formula  space group  system  method  volume [Å³ per atom]  experiment
TiW  Cmmm  -  LDA  15.3  -
MgZn3O4  Pm  -  PET-OMat-S (machine-learned potential)  12.4  -
InGaAsSb  Pmm2  -  PBE  29.7  -
Al  Im-3m  -  vdW-DF-cx  17.0  Al (Fm-3m): volume = 16.60 Å³/atom (diffraction)
Cs$_2$HgBiF$_6$  Fm$\bar{3}$m  -  PET-MAD-S 1.6 (machine-learned potential)  22.4  -
ordered GeS$_{0.5}$Se$_{0.5}$  R$\bar{3}$m  -  r2SCAN  20.9  -
NiPt  Pm$\bar{3}$m  under 1.5 GPa  PET-OMat-S (machine-learned potential)  13.2  -
TiV$_4$Mo  F$\bar{4}$3m  -  CHGNet 0.3.0 (machine-learned potential)  14.4  -
Ba$_2$TiTaO$_6$  P4/mmm  -2% (110) biaxial strain  MACE-MPA-0 (machine-learned potential)  13.4  -
Zn$_4$S$_2$SeTe  Pmm2  -1% (010) biaxial strain  PBEsol  21.8  -
NiFe  Pm$\bar{3}$m  -  MEAM (force field)  11.6  NiFe (P4/mmm): volume = 11.49 Å³/atom (diffraction)
MgFe$_2$O$_4$  I4$_1$/amd  -  PBEsol  10.7  MgFe2O4 (P4122): volume = 9.98 Å³/atom (diffraction)
Sr$_3$Hf$_2$SnO$_9$  P4/mmm  -  MACE-MPA-0 (machine-learned potential)  14.1  -
ordered Sn$_{0.5}$Si$_{0.5}$O$_2$  Cmmm  -1% (001) biaxial strain  rigid-ion Morse (force field)  10.0  -
HfZrO$_3$Se  Pmm2  -  r2SCAN  16.1  -
PbGeSiN$_4$  Pm  -  PBE  13.7  -
CuBiO2  Immm  -2.25% biaxial strain in the (010) plane  vdW-DF-C09  15.9  -
cubic PbHfO3  Pm-3m  at 12 GPa  PBEsol  13.2  PbHfO3 (Pbam) at ambient pressure: volume = 13.97 Å³/atom (diffraction)
B$_6$N$_5$As  Cm  -  r2SCAN  7.1  -
Cs$_3$LuBr$_6$  Fm$\bar{3}$m  -  PBEsol  44.0  -
SnSSe  Cm  -1% (001) biaxial strain  PET-OMat-S+D3(BJ) (machine-learned potential)  24.0  -
Ba$_3$Cr$_2$O$_6$  I4/mmm  -  PBE+U  15.9  -
α-cristobalite SiO2  P41212  -  MACE-MPA-0 (machine-learned potential)  15.5  volume = 14.27 Å³/atom (296 K, diffraction)
SnGeSi$_4$  P$\bar{1}$  uniaxial strain ∥ [010]: -1.5%  PBEsol  22.3  -